Computed values

compound & symmetry & case & method & volume [Å³/atom] & measured \\
\hline
AgAuCd2 & Fm-3m & - & PET-OMat-S (machine-learned potential) & 19.5 & volume = 18.35 Å³/atom (diffraction) \\
Cu2InO4Sc & P-3m1 & - & GGA-PBEsol & 13.0 & - \\
HfZrTi2O8 & P-4m2 & - & MACE-MPA-0 (machine-learned potential) & 10.9 & - \\
CrO4W & Immm & - & GGA-PBE & 10.7 & - \\
Se5Sn4Zn & I4/mmm & - & r²SCAN & 26.8 & - \\
CoMnNiPd & Pmm2 & (100) biaxial strain, ε = +2.25% & MACE-MPA-0 (machine-learned potential) & 13.3 & - \\
CN5Ti6 & P2/m & under uniaxial strain of -3% in the [010] direction & MACE-MPA-0 (machine-learned potential) & 9.5 & - \\
Ag3InSe2 & Pmmm & - & PET-OMAD-S (machine-learned potential) & 25.1 & - \\
MoNb & Cmmm & 4 GPa & GGA-PBE & 16.5 & - \\
Mg & Fm-3m & - & PET-OMat-S (machine-learned potential) & 22.9 & Mg (P63/mmc): volume = 23.79 Å³/atom (diffraction) \\
NbMo3S8 & Imm2 & -0.8% uniaxial strain along [100] & GFN1-xTB (tight binding) & 17.2 & - \\
CrF7MgTl2 & Ima2 & - & PBE+U & 15.9 & - \\
Al4Te2SeS & P3m1 & at 4 GPa & r2SCAN+D4 & 24.6 & - \\
MnTe2Zn & Cm & - & PET-OMat-S+D3(BJ) (machine-learned potential) & 29.4 & - \\
2H-Se2W & - & (0001) biaxial strain, ε = -1% & rVV10 & 21.0 & unstrained Se2W (P63/mmc): volume = 20.26 Å³/atom (diffraction) \\
α-SSn & - & - & r2SCAN+rVV10 & 24.7 & volume = 24.31 Å³/atom (diffraction) \\
Pt3SSe4Te & Cm & 1 GPa & LDA & 19.9 & - \\
AgCuGaInO4 & P3m1 & - & SevenNet-0 (machine-learned potential) & 13.4 & - \\
CuIn4 & I4/mmm & under uniaxial strain of +3% in the [100] direction & GGA-PBE & 23.8 & - \\
PbS4Sn3 & R-3m & 6 GPa & LDA & 21.9 & - \\
vacancy-ordered double perovskite Cs2TeCl6 & Fm-3m & - & MACE-MPA-0 (machine-learned potential) & 36.0 & volume = 31.65 Å³/atom (diffraction) \\
Al2GaSb3 & P3m1 & - & PBE+D3(BJ) & 28.9 & - \\
orthorhombic Ba2In2O5 & - & - & GGA-PBEsol & 16.8 & volume = 16.97 Å³/atom (diffraction) \\
AgCa & Cmcm & (001) biaxial strain, ε = +1% & MACE-MPA-0 (machine-learned potential) & 27.6 & unstrained AgCa (Cmcm): volume = 27.22 Å³/atom (diffraction) \\